rev-vdW-DF2 predicts that orthorhombic Bi₂S₄Sr (#63) has a calculated smallest direct gap of 1.006 eV.

HSE06 gives orthorhombic BiNbO₆Pb₂ (#38) a calculated smallest direct gap of 2.744 eV.

HSE06 predicts that tetragonal Ba₅OSb₂Se (#123) has a calculated smallest direct gap of 1.160 eV.

HSE06 predicts that monoclinic CdHgTe₈Zn₆ (#8) has a calculated smallest direct gap of 1.518 eV.

HSE06 predicts that trigonal AsB₄P₃ (#156) ([112̄0], [11̄00] shear strain component = +2.4%) has a calculated smallest direct gap of 3.072 eV.

RS-DDH gives ZrHf2PtS8 (P3m1) a calculated smallest direct gap of 1.881 eV.

r2SCAN predicts that hexagonal tungsten trioxide (#191) ((112̄0)-plane biaxial strain: -1%) has a calculated smallest direct gap of 1.725 eV. As measured, unstrained WO3 (P21/c) has a smallest direct gap of 3.5 eV (direct optical gap, photoelectrochemical).

PBEsol+SOC predicts that NaLuO2 (I41/amd) has a calculated smallest direct gap of 3.688 eV.

HSE06 gives rhombohedral AsB₅P₂Sb₂ (#160) a calculated smallest direct gap of 1.919 eV.

HSE06 gives Ga2AsBi (I-42d) (at 3 GPa) a calculated smallest direct gap of 0.272 eV.

N12 predicts that PbSe (R3m) has a calculated smallest direct gap of 1.647 eV. When PbSe (rocksalt, Fm-3m) is measured, the smallest direct gap is 0.29 eV (300 K, direct).

HSE06 predicts that Ca3TeO6 (R-3) has a calculated smallest direct gap of 5.940 eV and a hole mass (harmonic mean over directions) of 2.287 m_e.

r2SCAN predicts that monoclinic O₆PbSr₂Zr (#14) has a calculated smallest direct gap of 2.969 eV.

DD-r2SCANH predicts that monoclinic CCl₃F₃Ge (#12) (+2% strain applied along the [100] axis) has a calculated smallest direct gap of 9.358 eV.

HSE06+D3(BJ) predicts that orthorhombic germanium monosulfide (#74) has a calculated smallest direct gap of 1.025 eV. When GeS (Pnma) is measured, the smallest direct gap is 1.7 eV (single crystal, 20 K, photoreflectance).

LDA gives monoclinic gallium dibromide (#12) a calculated smallest direct gap of 2.045 eV.